Mg$_{6}$MnAs$_{2}$ (P-62m), +1.5% [0001] uniaxial strain, lateral dimensions fixed by HSE => calculated band gap 0.00 eV
iron monosilicide (Pm-3m), ε$_{biax}$ = +0.5% in the (111) plane by PET-MAD-S 1.6 (machine-learned potential) => energy relative to the unstrained structure 0.786 meV atom⁻¹, mean biaxial stress (tension positive) 2.478 GPa
AlB2N3 (Cmc21) by PET-OMAD-S (machine-learned potential) => atomic volume 7.2 Å³ per atom
GeBiSbTe4, isolated sheet, +3.6% biaxial strain in its plane by HSEsol (remark: doubtful) => CBM depth below vacuum 5.52 eV
RbAuF$_{6}$ (R-3) by SevenNet-0 (machine-learned potential) => formation energy from the elements -1.49 eV atom⁻¹
Fe$_{7}$Ni (Pmmm), ε$_{biax}$ = -2.25% in the (001) plane by HSE => net magnetic moment μ 2.65 μ_B/atom
tetragonal Sr2CaPBi (No. 123) by DFT-LDA => Hill shear modulus 25.77 GPa, Hill-averaged Young's modulus 62.87 GPa, C11 97.04 GPa, C12 5.42 GPa, C13 7.43 GPa, C33 102.0 GPa
α-PbO2-type tin dioxide by HSE12s => calculated band gap 3.50 eV; vs lab value: SnO2 (Pbcn): band gap 3.74 eV (film, optical transmission)
Fe$_{3}$Sn$_{2}$ (R-3m), under an applied pressure of 6 GPa by mBEEF => net magnetic moment μ 1.32 μ_B/atom; vs lab value: Fe3Sn2 (R-3m): net moment 1.26 μB/atom (roughly, at 5 K, by magnetometry, on a single crystal)
Ca5MgTe5S (Cm), +1.5% biaxial strain in the (100) plane by GGA-PBEsol (remark: doubtful) => effective mass of electrons 0.37 m_0
Y$_{2}$Mn$_{2}$Ga$_{2}$Si (C2/m) by HSE => calculated band gap 0.00 eV
FeBi$_{2}$F$_{8}$ (C2/m), ε$_{biax}$ = +1% in the (001) plane by HSE => net magnetic moment μ 0.36 μ_B/atom
LiScNiSi (F-43m) by DFT-LDA => C44 102.9 GPa, Poisson's ratio (Voigt–Reuss–Hill average) 0.223, longitudinal sound velocity v$_{l}$ (polycrystalline) 7.321 km/s, transverse acoustic velocity v$_{T}$ in polycrystalline form 4.369 km/s, Debye characteristic temperature from elastic data 620.5 K
BaNiGa2 (Cmcm) by r²SCAN => atomic volume 21.9 Å³ per atom
CrSCl (P3m1), at 6 GPa by rev-vdW-DF2 => atomic volume 17.1 Å³ per atom
SrAgAs (Immm) by PET-MAD-S 1.6 (machine-learned potential) => atomic volume 25.3 Å³ per atom; vs lab value: SrAgAs (P63/mmc): volume 24.55 Å³/atom (diffraction)
Pb$_{2}$CdSnTe$_{4}$ (P-1) by r²SCAN => density 7.371 g/cm^3, mean distance to the closest neighbouring atom 3.150 Å, lattice constant a 9.016 Å, b lattice parameter 9.016 Å, c-axis length 9.019 Å
TiRu$_{7}$ (Fm-3m), constrained to the TiCo$_{7}$ lattice by GGA-PBEsol => electronic DOS in a window of about ±0.2 eV centered on the Fermi energy 0.739 states/eV per atom
Mn$_{2}$Pd$_{4}$InSn (R-3m), ferromagnetic order by GGA-PBEsol => lattice constant a 4.466 Å, c-axis length 21.87 Å, density 10.14 g/cm^3, mean distance to the closest neighbouring atom 2.723 Å
ordered RhPdSb$_{0.5}$As$_{0.5}$ (P4mm), uniaxial strain ε = -1% along [110] by r²SCAN => lattice constant a 3.931 Å, c-axis length 6.411 Å, density 10.31 g/cm^3, mean distance to the closest neighbouring atom 2.475 Å, shortest Pd–X distance (X in the first shell) 2.455 Å, distance from palladium to the furthest atom in its first coordination sphere 2.916 Å
BeZn3TeS3 (R3m) by r²SCAN => atomic volume 20.2 Å³ per atom
C$_{2}$I$_{4}$O$_{2}$Pt$_{2}$ (C2/c) by DFT-LDA (remark: doubtful: it relaxed to a cell whose proportions differ from the given one's by over 8%) => atomic volume 23.8 Å³ per atom
RuTi$_{4}$Al$_{5}$ (P4/mmm) by PET-MAD-S 1.6 (machine-learned potential) => Hill shear modulus 73.15 GPa, Hill-averaged Young's modulus 182.3 GPa, C11 216.5 GPa, C12 52.80 GPa, C13 92.06 GPa, C33 171.0 GPa
V2Ir5Mn (Amm2) by PET-OMat-S (machine-learned potential) => formation energy from the elements -0.46 eV atom⁻¹
gamma-tellurium dioxide, strained +2.25% in shear between [010] and [100] by optB88-vdW => directionally averaged hole effective mass (harmonic mean) 4.063 m_0
tantalum phosphide (Fm-3m) by DFT-LDA => longitudinal sound velocity v$_{l}$ (polycrystalline) 5.312 km/s, transverse acoustic velocity v$_{T}$ in polycrystalline form 2.733 km/s, Debye characteristic temperature from elastic data 365.8 K
Pt$_{2}$Ni$_{3}$ (I4/mmm), constrained to the Pt$_{2}$Ag$_{3}$ lattice by GGA-PBEsol => net magnetic moment μ 0.63 μ_B/atom
MgFeIr$_{2}$ (Fm-3m) by r²SCAN => calculated band gap 0.00 eV
gamma′-TiCo$_{3}$, ε$_{biax}$ = +3% in the (110) plane by PBEsol+DMFT => calculated band gap 0.00 eV
RuCu$_{5}$ (Cmmm), under an applied pressure of 5 GPa by SevenNet-l3i5 (machine-learned potential) => Hill shear modulus 43.68 GPa, Hill-averaged Young's modulus 121.8 GPa, Poisson's ratio (Voigt–Reuss–Hill average) 0.394, longitudinal sound velocity v$_{l}$ (polycrystalline) 5.087 km/s, transverse acoustic velocity v$_{T}$ in polycrystalline form 2.128 km/s, Debye characteristic temperature from elastic data 312.9 K
Bi$_{2}$Sb$_{4}$SeTe$_{8}$ (Cm), +3.6% biaxial strain parallel to (001), zero out-of-plane strain by evGW0@r2SCAN => calculated band gap 0.49 eV
CaIn$_{2}$Bi (P4/mmm) by HSE => atomic volume 28.3 Å³ per atom